According to r2SCAN meta-GGA, NaBiS₂ (space group No. 123) (under an applied pressure of 2 GPa) has an average volume per atom of 22.1 Å³/atom.
According to PET-OMat-S (machine-learned potential), GeSb₂S₄ (space group No. 119) (under an applied pressure of 4 GPa) has an average volume per atom of 22.1 Å³/atom.
According to DFT (PBEsol), B20 RuGe (space group No. 198) has an average volume per atom of 14.1 Å³/atom.
According to DFT (PBEsol), Tl₂Te₅ (space group No. 87) has an average volume per atom of 33.4 Å³/atom.
According to r2SCAN meta-GGA, CaSrHg₂ (space group No. 225) has an average volume per atom of 29.0 Å³/atom.
At the DFT (PBEsol) level, Ga₃AlO₆ (space group No. 8) (under an applied pressure of 3 GPa) shows an average volume per atom of 10.1 Å³/atom.
At the MACE-MPA-0 (machine-learned potential) level, CdZn₄O₅ (space group No. 8) (biaxially strained by +0.8% in the (001) plane) shows an average volume per atom of 13.3 Å³/atom.
At the GFN1-xTB (tight binding) level, CuBr₂ (space group No. 123) shows an average volume per atom of 29.0 Å³/atom. In the lab, CuBr2 (C2/m) shows a volume of 25.58 Å³/atom (293 K, diffraction).
At the DFT (PBEsol) level, Al₂Ru (space group No. 225) shows an average volume per atom of 16.4 Å³/atom.
At the PET-OMat-S (machine-learned potential) level, InBSb₂ (space group No. 156) shows an average volume per atom of 25.8 Å³/atom.
At the DFT (PBEsol) level, Li₈CrO₆ (space group No. 148) shows an average volume per atom of 8.0 Å³/atom.
At the DFT (PBEsol) level, Ga₂Se₃ (space group No. 167) shows an average volume per atom of 21.3 Å³/atom. When Ga2Se3 (Cc) is measured, the volume is 24.56 Å³/atom (diffraction).
According to DFT (PBEsol), Ti3Al (space group P63/mmc) has an average volume per atom of 16.1 Å³/atom. Experimentally, it has a volume of 16.72 Å³/atom (300 K, diffraction).
At the GFN1-xTB (tight binding) level, NbW3S8 (space group Pmm2) (+2.4% biaxial strain in the (010) plane) shows an average volume per atom of 17.6 Å³/atom.
According to EAM (force field), PdPt₂Ni (space group No. 47) (-2.4% axial strain in the [010] direction) has an average volume per atom of 13.8 Å³/atom.
According to PET-OMat-S (machine-learned potential), beta-Si3N4 (space group P63/m) (+1% uniaxial strain along [0001]) has an average volume per atom of 10.7 Å³/atom. In experiments on unstrained Si3N4 (P63/m), the volume is 10.39 Å³/atom (150 K, diffraction).
According to DFT (PBEsol), Zn4S3Se (space group P3m1) has an average volume per atom of 20.0 Å³/atom.
At the DFT (PBEsol) level, NaLaGe₂O₆ (space group No. 121) shows an average volume per atom of 10.7 Å³/atom.
According to MACE-MPA-0 (machine-learned potential), Mo₂TiNbN₄ (space group No. 47) has an average volume per atom of 10.3 Å³/atom.
According to DFT (PBE), ZrTi₄N₅ (space group No. 71) (biaxially strained by -1% in the (001) plane) has an average volume per atom of 10.0 Å³/atom.
According to revPBE, bcc Sb has an average volume per atom of 27.4 Å³/atom. In experiments on Sb (R-3m), the volume is 29.96 Å³/atom (4 K, diffraction).
At the rev-vdW-DF2 level, PbCdO₂ (space group No. 99) shows an average volume per atom of 17.8 Å³/atom.
At the PET-OMat-S (machine-learned potential) level, Mg3Hg3S5Se (space group P3m1) shows an average volume per atom of 25.6 Å³/atom.
At the DFT (PBE) level, HfSi₃O₈ (space group No. 5) shows an average volume per atom of 18.3 Å³/atom.